Compound  Space group  experiment  Theory  Remark  Cell volume per atom [Å³ per atom]
InGaSeTe  P3m1  -  DFT (LDA)  -  28.2
NbW3Te8  Pm  -  PBE+D3(BJ)  -  24.6
FePd3  Pmmm, orthorhombic  -  DFT-PBE  -  14.7
Ag2Ni3Sn2  Cm, monoclinic  -  DFT-PBEsol  -  16.2
TaSiC2  P63mc, hexagonal  -  PET-OMat-S (machine-learned potential)  -  12.4
WC-type HfS  -  -  MACE-MPA-0 (machine-learned potential)  -  17.2
Al3In  I4/mmm  -  DFT-PBEsol  -  18.6
CSi2  P-3m1  -  Tersoff (force field)  -  12.8
Y2Lu2SO5  C2  -  DFT-PBE  -  16.1
Ga2Al3NP4  Cm, monoclinic  -  DFT-PBEsol  -  17.9
NbGaC2  P-3m1, trigonal  -  PET-MAD-S 1.6 (machine-learned potential)  -  12.9
RhNiAl2  P4/mmm, tetragonal  -  DFT-r2SCAN  -  12.5
HfZrSe4  C2/m  -  PBE+D3(BJ)  -  24.2
double perovskite Cs2AgInF6  Fm-3m, cubic  -  PET-MAD-S 1.6 (machine-learned potential)  -  18.6
Sn3SSe2  P-3m1  -  MACE-MPA-0 (machine-learned potential)  -  26.8
Na2BrCl  P4/mmm, tetragonal  -  PET-OMAD-S (machine-learned potential)  -  24.2
TaNbCo6  Amm2, orthorhombic  -  MACE-MPA-0 (machine-learned potential)  -  12.2
Pt4Bi3Sb5  R3  -  PET-OMat-S (machine-learned potential)  -  24.6
Pb3Hf2TiO9  P3m1, trigonal  -  DFT-PBEsol  doubtful  13.4
zinc-blende GeC  F-43m  -  DFT-r2SCAN  -  12.1
Bi2Sb4Te5Se  P3m1, trigonal  -  DFT (LDA)  -  30.9
WMoO6  Pm  -  vdW-DF-C09  -  12.2
WP  P-6m2  WP (Pnma): volume 14.39 Å³/atom (diffraction)  MACE-MPA-0 (machine-learned potential)  -  14.4
K2NaAlAs2  Ibam, orthorhombic  -  PET-OMat-S (machine-learned potential)  -  28.0
TiBiRu2O6  R3, rhombohedral  -  DFT-PBEsol  -  11.5
TiSnSi2S8  P-42m, tetragonal  -  DFT (LDA)  -  21.1
SbAsTa2O8  Pnn2, orthorhombic  -  DFT-PBE  -  13.9
Pb2SSe  P4/nmm  -  DFT-PBEsol  -  27.1
LaSO  Cmce  volume 19.43 Å³/atom (diffraction)  DFT-r2SCAN  -  19.5
CsRbPtCl6  F-43m, cubic  -  PET-OMat-S (machine-learned potential)  -  31.4
spinel Mn2TiO4  Fd-3m, cubic  volume 11.67 Å³/atom (diffraction)  DFT-PBEsol  not the ground state  11.3
Si2Sb3AsO14  P3, trigonal  -  DFT-PBE  -  14.8